First-principles data

compound & symmetry & system & method & remark & result & experiment \\
\hline
GaAl$_2$As$_3$ & P6$_3$mc, hexagonal & - & r2SCAN & - & mean atomic volume 22.9 Å^3/atom & - \\
SnHgS$_2$ & R$\bar{3}$m, rhombohedral & - & PBEsol & - & C44 5.48 GPa; Poisson's ratio (Hill) 0.270 & - \\
La3CuO6 & - & (110) film, about 10 Å thick (on the ordered crystal's own axes), with S for the outermost O & r2SCAN & - & calculated direct band gap 0.633 eV & - \\
LaYSi$_2$O$_7$ & C2, monoclinic & - & MACE-MPA-0 (machine-learned potential) & - & ΔE$_f$ -3.38 eV/atom & - \\
HfSnPtSe6 & R3 & sheet, 3 layers & SOGGA & - & IP 5.66 eV & - \\
CaZrV2O8 & I-4m2 & (100) surface, 10.5 Å film & HISS+SOC & doubtful: it includes the strain energy of another functional's geometry & specific surface energy 0.49 J/m2 & - \\
BaLaF$_5$ & C2/c, monoclinic & neutral lanthanum-on-barium antisite defect (La$_{\mathrm{Ba}}$), 28-atom cell & r2SCAN & - & calculated widest gap in the density of states around E$_F$ 6.605 eV; calculated energy gap between occupied and unoccupied states 0.736 eV & - \\
SnZnO$_2$ & P$\bar{1}$, triclinic & (001) surface plane, 22.2 Å film & HISS & - & IP 6.01 eV & - \\
YTaN2O & Pmc21 & - & HLE16 & - & calculated widest gap in the density of states around E$_F$ 1.441 eV; calculated energy gap between occupied and unoccupied states 1.441 eV & YTaN2O (alloy, Pnma): band gap = 2.1 eV (diffuse reflectance) \\
HfNbAg & P4/nmm, tetragonal & (100) surface plane, 5.1 Å film & r2SCAN & - & calculated VBM–CBM gap 0.00 eV & - \\
MgTl$_2$SiTe$_2$Se$_2$ & C2, monoclinic & - & HSE06 & - & mean atomic volume 30.4 Å^3/atom & - \\
mitrofanovite Pt$_3$Te$_4$ & - & - & HISS & - & electronic density of states near the Fermi level (within about 0.4 eV) 0.256 states/eV per atom & - \\
Li$_5$Tl$_2$ & R$\bar{3}$m, rhombohedral & neutral vacant lithium site (Va$_{\mathrm{Li}}$) (site 2 of 3), 28-atom cell & r2SCAN & - & mean outward NN displacement Δr around the defect -0.051 Å; largest host-atom relaxation distance 0.242 Å & - \\
Ba8Pd3Cu & R-3m & Pt substituting for Pd, 1 in 6 & r2SCAN & - & substitutional energy -0.83 eV & - \\
LaScZn$_2$ & P4/mmm, tetragonal & (110) surface plane, 7.3 Å film & HSE12s & - & calculated VBM–CBM gap 0.00 eV & - \\
Ag$_2$GaAl$_4$ & R$\bar{3}$m, rhombohedral & (11$\bar{2}$0) surface plane, 7.5 Å film & LDA & doubtful: it includes the strain energy of another functional's geometry & specific surface energy 1.01 J/m2 & - \\
HgGaSbTe & R3m & (11-20) surface, 6.6 Å film & r2SCAN+D3(BJ) & - & IP 5.04 eV & - \\
NaAgBi$_2$W$_4$O$_{16}$ & Cm, monoclinic & - & r2SCAN & - & mean atomic volume 13.4 Å^3/atom & - \\
NbFeGe & Pnma, orthorhombic & (010) surface plane, 7.6 Å film & HSE03 & - & work function Φ 4.44 eV & - \\
Na$_3$TaS$_4$ (sodium tetrathiotantalate) & I$\bar{4}$2m, tetragonal & - & WC & doubtful: it includes the strain energy of another functional's geometry & ΔE$_f$ -1.16 eV/atom & - \\
SiGeO4 & Cmmm & (010) surface, 12.3 Å film & r2SCAN+rVV10 & - & IP 8.16 eV & - \\
La$_2$Ag$_2$Al$_3$ & C2/m, monoclinic & substitutional nickel on the aluminum site (Ni$_{\mathrm{Al}}$) (5-fold site), 1 in 12 & r2SCAN & - & substitutional energy 0.46 eV & - \\
NbNi$_3$ & P6$_3$/mmc, hexagonal & - & r2SCAN & - & electronic density of states near the Fermi level (within about 0.4 eV) 0.562 states/eV per atom; Hill shear modulus 99.75 GPa; Hill-averaged Young's modulus 261.6 GPa; C11 399.8 GPa; C12 158.9 GPa; C13 140.6 GPa & - \\
CaPtP & P$\bar{6}$m2, hexagonal & (11$\bar{2}$0) surface plane, 4.0 Å film & PBEsol & - & specific surface energy 1.24 J/m2 & - \\